DFT results

formula; symmetry; case; lab value; method; remark; result
Al4 Ga1 N6 Sc1; P3m1, No. 156; -; -; PET-OMAD-S (machine-learned potential); without LO-TO splitting; highest-frequency Γ mode without LO–TO splitting 810 cm-1
Hf1 O6 Sr2 Zr1; P4mm, No. 99; constrained to the Sr2ZrTiO6 lattice; -; LDA; -; calculated band gap Eg 3.51 eV
fcc elemental silver; -; -; volume 16.87 Å³/atom (diffraction); SevenNet-l3i5 (machine-learned potential); -; average volume per atom 18.1 Å^3/atom
tetragonal hafnia; -; under biaxial strain of +1.5% in the (001) plane, other dimensions fixed; HfO2 (phase not stated): band gap 5.6 eV (approximate, gate dielectric); GW (G0W0 from LDA); -; calculated band gap Eg 6.31 eV
KLaZr2O6; I-42m; -2.4% biaxial strain in the (001) plane; -; HSE06@PBE; doubtful: the pseudopotential, basis or grid may have caused an error; calculated minimum direct band gap 5.937 eV
C2 Hf1 Si1; P3m1, No. 156; -; -; PBE; -; electron band mass 0.55 m_e
cadmium antimonide; Pbca, No. 61; -; volume 28.46 Å³/atom (diffraction); revTPSS; -; average volume per atom 28.7 Å^3/atom
WMo3N4; P-3m1; -1% biaxial strain in the (0001) plane; -; PBEsol; -; "near-Fermi-level density of states (DOS, window half-width ≈ 0.2 eV) 0.365 states/eV per atom; elastic strain energy 4.668 meV/atom; ⟨σ∥⟩ (tension positive) -7.845 GPa"
lead tetrafluorostannate; R-3m, No. 166; -; PbSnF4 (tetragonal, P4/nmm): density 6.57 g/cm³ (X-ray density); PBEsol; -; "crystal density 6.699 g/cc; mean nearest-neighbour (NN) spacing 2.511 Å; lattice parameter a 4.131 Å; unit cell dimension c 20.22 Å; mean bond length between the Pb site and its 8 nearest neighbours 2.545 Å"
LaAl3C3; P63/mmc; at 9 GPa; -; PBEsol; -; near-Fermi-level density of states (DOS, window half-width ≈ 0.4 eV) 0.206 states/eV per atom
Si2 Sr1 Zr1; Amm2, No. 38; +1% equibiaxial strain in (001); -; r2SCAN; doubtful: it includes the strain energy of another functional's geometry; elastic strain energy -0.137 meV/atom
As1 Ga2 In1 P2; Imm2, No. 44; -1.6% [100] uniaxial strain; -; PBEsol; -; average volume per atom 22.4 Å^3/atom
K2CaC2O6; R-3m; +3% biaxial strain in the (0001) plane; -; mBJ; -; electron band mass 1.38 m_e
Nb2 Se6 Ta1; C2/m, No. 12; +3% equibiaxial strain in (001); -; PBEsol; -; near-Fermi-level density of states (DOS, window half-width ≈ 0.2 eV) 0.513 states/eV per atom
ordered HgS0.5Se0.5; P3m1, No. 156; under biaxial strain of -3.6% in the (0001) plane, other dimensions fixed; -; Stillinger-Weber (force field); without LO-TO splitting; highest-frequency Γ mode without LO–TO splitting 360 cm-1
Co1 Fe2 Ni1; P4/mmm, No. 123; -; -; revPBE; -; "near-Fermi-level density of states (DOS, window half-width ≈ 0.2 eV) 1.146 states/eV per atom; average Fermi velocity 2.467 10⁵ m/s; degree of spin polarisation around EF -74.83 %; maximum spin magnetic moment on a single atom 2.708 μB"